Simulation summary

When CaC2 (P-1) is measured, the volume is 16.32 Å³/atom (diffraction).
Task: estimate the DFT-PBEsol result for CaC2 (I4/mmm).
Answer: volume per atom 15.5 Å3/atom

Q: What does DFT (LDA) give for Cd5ZnS3Se3 (P3m1) (+1% biaxial strain parallel to (0001))?
A: The volume per atom is 24.7 Å3/atom.

Task: estimate the DFT (r2SCAN) result for InGaAsSb (P3m1).
Answer: volume per atom 28.7 Å3/atom

Task: estimate the DFT (LDA) result for GaB2As3 (P3m1).
Answer: volume per atom 16.3 Å3/atom

Q: What does PBE+D3(BJ) give for TaNbS2Se2 (P-6m2)?
A: The volume per atom is 20.0 Å3/atom.

Task: estimate the DFT (r2SCAN) result for TaW3Ag (Cm) (-1% uniaxial strain along [001]).
Answer: volume per atom 16.4 Å3/atom

Task: estimate the MACE-MPA-0 (machine-learned potential) result for YSc2GaN4 (C2/m) (-1.2% uniaxial strain along [001]).
Answer: volume per atom 12.1 Å3/atom

In the lab, SrCu5 (P6/mmm) shows a volume of 16.21 Å³/atom (diffraction).
Task: estimate the DFT-PBE result for CaCu5-type SrCu5 (P6/mmm).
Answer: volume per atom 16.4 Å3/atom

Task: estimate the DFT-PBE result for Ge4Si3 (R3m) (-2.4% biaxial strain parallel to (0001)).
Answer: volume per atom 21.5 Å3/atom

Experimentally, LiNbO3 (R-3c) has a volume of 10.29 Å³/atom (diffraction).
Task: estimate the revPBE result for paraelectric LiNbO3 (R-3c).
Answer: volume per atom 11.2 Å3/atom

When unstrained SiC (F-43m) is measured, the volume is 10.35 Å³/atom (diffraction).
Task: estimate the SCAN result for 3C-SiC (F-43m) (-3% biaxial strain parallel to (001)).
Answer: volume per atom 9.9 Å3/atom

Experiment gives Na5H7Se4O18 (P-1) a volume of 11.94 Å³/atom (diffraction).
Q: What does DFT (r2SCAN) give for Na5H7Se4O18 (P-1)?
A: The volume per atom is 11.7 Å3/atom.

Q: What does SevenNet-0 (machine-learned potential) give for RhPtO4 (Pmmm) (+1.2% biaxial strain parallel to (001))?
A: The volume per atom is 11.3 Å3/atom.

Task: estimate the PBE+U result for FeVSbO6 (P42nm).
Answer: volume per atom 11.1 Å3/atom

Experiment gives unstrained CsF (Fm-3m) a volume of 27.11 Å³/atom (diffraction).
Task: estimate the rev-vdW-DF2 result for B1 CsF (+1.5% biaxial strain parallel to (001)).
Answer: volume per atom 28.4 Å3/atom

Q: What does DFT-PBE give for Cs4BaBr6 (R-3c) (+1.2% axial strain in the [11-20] direction)?
A: The volume per atom is 47.9 Å3/atom.